First-principles data

Q: What does DFT (PBEsol) give for RbNaRuF6 (P312)?
A: The lowest optical phonon at the zone centre (negative if imaginary) is 51.20 cm⁻¹.

Q: What does SevenNet-0+D3(BJ) (machine-learned potential) give for CdGa4Se7 (C2/c)?
A: The volume is 26 Å³/atom.

Q: What does PET-MAD-S 1.6 (machine-learned potential) give for Cu3CS4 (I-42m) (+0.5% uniaxial strain along [001])?
A: The energy relative to the unstrained cell is 0.096 meV/atom and the uniaxial stress, positive in tension is 0.400 GPa.

Q: What does DFT (PBEsol) give for KBa2BiO5 (Immm)?
A: The formation energy is -1.9 eV/atom.

Q: What does hybrid DFT (HSE06) give for CuAgAl2S3Te (Cm)?
A: The electron effective mass is 0.23 m_e.

Task: estimate the r2SCAN+D3(BJ) result for LiAg2PCl6 (R3).
Answer: calculated band gap 3.4 eV

Task: estimate the PET-MAD-S 1.6 (machine-learned potential) result for Pb2Hg2S3Te (R3m).
Answer: volume 33 Å³/atom

Task: estimate the MS-PBEl result for Sc6MnZnN2 (R32) (remark: doubtful: it includes the strain energy of another functional's geometry).
Answer: formation energy -0.8 eV/atom

Task: estimate the LDA+SOC result for InB2NSb2 (P3m1) (remark: doubtful: it includes the strain energy of another functional's geometry).
Answer: formation energy 0.1 eV/atom

Task: estimate the optB88-vdW result for Hf2GaN (R-3m).
Answer: density of states within about 0.2 eV of the Fermi level 0.354 states/eV per atom and mean Fermi velocity 5.133 10⁵ m/s

Q: What does optB88-vdW give for C10H6O6 (C2/c) (at 1.5 GPa)?
A: The electron effective mass is 2.75 m_e.

Q: What does AM05 give for fcc cobalt metal?
A: The volume is 10 Å³/atom.
Experimentally, it has a volume of 11.13 Å³/atom (diffraction).

Q: What does DFT (PBEsol) give for Zr6VCrMn8 (I4/mmm) (remark: doubtful; without LO-TO splitting)?
A: The highest zone-center phonon is 296 cm-1.

Q: What does OFR2 give for C2H6N4Se2 (P21/c)?
A: The calculated band gap is 1.4 eV.

Task: estimate the DFT (r2SCAN) result for HfZrSn2As2 (P4mm).
Answer: volume 22 Å³/atom

Task: estimate the WC result for Ti2CoPd2Si4 (P-3m1) (remark: doubtful: it includes the strain energy of another functional's geometry).
Answer: formation energy -0.5 eV/atom